Simulation summary

When ZrCl2I2 (P2/c, monoclinic) is calculated with r²SCAN+D3(BJ), the calculated widest gap in the density of states around EF is 2.402 eV and the calculated HOMO-LUMO energy gap ΔEHL is 2.402 eV.
Measurements on GeO2 (P42/mnm) find a band gap of 4.68 eV (rutile, 10 K, optical absorption). We ran DFT-HSE06 on rutile germania and found that its calculated widest gap in the density of states around EF is 3.824 eV and its calculated HOMO-LUMO energy gap ΔEHL is 3.824 eV.
When a N_S center (site 2 of 2) in Zn3S2Se (P-4m2, tetragonal) (substitution level 1/16) is calculated with DFT-HSE06, the calculated widest gap in the density of states around EF is 2.815 eV and the calculated HOMO-LUMO energy gap ΔEHL is 0.000 eV.
We ran HLE17 on GeCu2O4 (C2/c) (remark: doubtful) and found that its calculated widest gap in the density of states around EF is 1.273 eV.